Simulation summary

| Crystal | Space group | Case | Method | Remark | Result | lab value |
|---|---|---|---|---|---|---|
| Ag2InAsO4 | I-42m | - | PBE | - | density 5.772 g/cm³; mean distance to the nearest neighbour 2.013 Å; lattice constant a 5.549 Å; lattice constant c 8.774 Å; mean distance from the In site to its 8 nearest neighbours 3.104 Å | - |
| Ti2ZrHfO8 | P2 | - | PBEsol | - | volume 12.7 Å³/atom | - |
| Cr2FeTe4 | Fd-3m | - | PBEsol | - | volume 24.1 Å³/atom | - |
| lithium thiogallate | Cm | - | PBEsol | - | volume 20.0 Å³/atom | LiGaS2 (Pna21): volume 20.01 Å³/atom (diffraction) |
| Si2GeO6 | C2 | - | RPBE | - | computed band gap 5.09 eV | - |
| AlGaSb2 | Pmc21 | - | PET-OMAD-S (machine-learned potential) | - | volume 28.8 Å³/atom | - |
| InSc3N4 | Cmmm | (001) in-plane biaxial strain of -1.2% | LDA | - | mean electron mass 0.25 m_e | - |
| δ-SnAu | - | (10-10) in-plane biaxial strain of +3% | LDA | - | computed band gap 0.00 eV | unstrained SnAu (B8_1, P63/mmc): band gap 0 eV (a metal, no gap) |
| HgCuO2 | P3m1 | - | MACE-MPA-0 (machine-learned potential) | without LO-TO splitting | top optical phonon 470 cm-1 | - |
| GaInN2 | P3m1 | applied [0001]–[1-100] shear of +2.4% | PBEsol | - | computed band gap 0.29 eV | In0.5Ga0.5N (alloy, wurtzite, P63mc): band gap 1.75 eV (film, 295 K, optical absorption) |
| normal spinel magnesium orthostannate | - | - | PET-MAD-S 1.6 (machine-learned potential) | - | volume 11.3 Å³/atom | - |
| Ti4Mo4C5 | Cm | +2% biaxial strain in the (010) plane | LDA | - | density of states within about 0.4 eV of the Fermi level 0.540 states/eV per atom | - |
| Sn6PrLu | P4/mmm | (001) in-plane biaxial strain of +0.8% | SevenNet-0 (machine-learned potential) | - | energy relative to the unstrained cell 0.355 meV/atom; mean in-plane stress, positive in tension 0.282 GPa | - |
| WNbAs2P2 | Cm | -3% [001] uniaxial strain | PET-OMat-S (machine-learned potential) | - | energy relative to the unstrained cell 11.70 meV/atom; uniaxial stress, positive in tension -7.326 GPa | - |
| fcc nickel | - | - | PBEsol | - | bulk modulus 228 GPa | bulk modulus 186 GPa |
| Zr4SeTe7 | P3m1 | - | LDA | - | density of states within about 0.4 eV of the Fermi level 0.513 states/eV per atom | - |
| MoWS4 | - | sheet, -1.5% uniaxial strain along the shortest lattice vector | GFN1-xTB (tight binding) | - | energy relative to the unstrained cell 2.128 meV/atom; uniaxial stress, positive in tension -1.544 N/m | - |
| PbLi2Sb2O7 | I4/mmm | - | r2SCAN | doubtful | hole mass (harmonic mean over directions) 1.372 m_e | - |
| Hg3SSe2 | I-4m2 | - | r2SCAN | - | computed band gap 0.00 eV | - |
| 2H-silicon carbide | - | (11-20) biaxial strain, ε∥ = +2%, ε⊥ = 0 | GW (G0W0 from PBE) | - | computed smallest direct gap 4.843 eV | unstrained SiC (cubic, F-43m): smallest direct gap 6.0 eV (300 K) |
| Rh2CuO4 | Fd-3m | +0.75% [110] uniaxial strain | PBEsol | - | volume 10.9 Å³/atom | unstrained Rh2CuO4 (I41/amd): volume 10.76 Å³/atom (295 K, diffraction) |
| vanadium(III) bromide | - | sheet, biaxial in-plane strain ε = +0.5% | PBE | - | net moment 0.50 μB/atom | - |
| Ru2CB | R-3m | - | LDA | - | volume 9.7 Å³/atom | - |
| Nb2CAs MAX phase | - | (0001) biaxial strain, ε∥ = +2.4%, ε⊥ = 0 | PBEsol | - | density of states within about 0.2 eV of the Fermi level 0.351 states/eV per atom; energy relative to the unstrained cell 22.70 meV/atom; mean in-plane stress, positive in tension 10.43 GPa | - |